With GGA-PBEsol, we obtain for ordered Al₀.₅Ga₀.₅As (P4̄m2) (remark: doubtful) a relative permittivity εr (electronic contribution, averaged over directions) of 11.71 and a static refractive index n(0) averaged over directions of 3.421.

Calculations on Ga₆P₅As (P3m1) with GGA-PBEsol (remark: doubtful) yield a relative permittivity εr (electronic contribution, averaged over directions) of 10.76 and a static refractive index n(0) averaged over directions of 3.280.

Calculations on perovskite potassium magnesium fluoride (Pm3̄m) (+3% (001) biaxial strain) with GGA-PBE yield a relative permittivity εr (electronic contribution, averaged over directions) of 2.051, a static refractive index n(0) averaged over directions of 1.432 and a Δn (ne − no) of -0.005. When unstrained KMgF3 (Pm-3m) is measured, the electronic permittivity is 1.85 (single crystal, infrared reflectivity at room temperature) and the refractive index is 1.404 (powder, at 589 nm, grain immersion).

Calculations on zinc-blende gallium phosphide with GGA-PBEsol yield a relative permittivity εr (electronic contribution, averaged over directions) of 10.97, a static refractive index n(0) averaged over directions of 3.313 and a Δn (ne − no) of 0.000. Measurements on it find an electronic permittivity of 9.036 (300 K) and a refractive index of 3.2 (sphalerite).

Calculations on ordered W₀.₅Mo₀.₅SSe (P3m1) (+2.4% (0001) biaxial strain) with LDA (remark: doubtful) yield a relative permittivity εr (electronic contribution, averaged over directions) of 13.43 and a static refractive index n(0) averaged over directions of 3.665.

With GGA-PBEsol, we obtain for anti-Ruddlesden-Popper Sr₄Sb₂O (remark: doubtful) a relative permittivity εr (electronic contribution, averaged over directions) of 9.383 and a static refractive index n(0) averaged over directions of 3.063.

Calculations on cubic zinc telluride (-1% (001) biaxial strain) with GGA-PBE (remark: doubtful) yield a relative permittivity εr (electronic contribution, averaged over directions) of 9.069. When unstrained ZnTe (cubic, F-43m) is measured, the electronic permittivity is 7.3 (300 K).

With r²SCAN, we obtain for GeHf₅N₈ (Pm) a relative permittivity εr (electronic contribution, averaged over directions) of 6.052 and a static refractive index n(0) averaged over directions of 2.460.

Calculations on ordered Mg₀.₂₅Zn₀.₇₅O (Pmm2) (-1.5% (001) biaxial strain) with GGA-PBE (remark: doubtful) yield a relative permittivity εr (electronic contribution, averaged over directions) of 4.448 and a static refractive index n(0) averaged over directions of 2.109.

With PBE+D3(BJ), we obtain for PtSnS₄ (P2/m) (remark: doubtful) a relative permittivity εr (electronic contribution, averaged over directions) of 12.45 and a static refractive index n(0) averaged over directions of 3.529.

Calculations on elpasolite CLLC (strained +2.25% in shear between [001] and [110]) with LDA yield a relative permittivity εr (electronic contribution, averaged over directions) of 3.058 and a static refractive index n(0) averaged over directions of 1.749.

Calculations on ordered Sc₀.₅In₀.₅N (R3̄m) with GGA-PBE yield a relative permittivity εr (electronic contribution, averaged over directions) of 8.950.